{"formula": "coloradoite (mercury(II) telluride)", "xc": "r2SCAN", "volume per atom [Å3/atom]": 35.6, "lab value": "volume 34.01 Å³/atom (diffraction)"}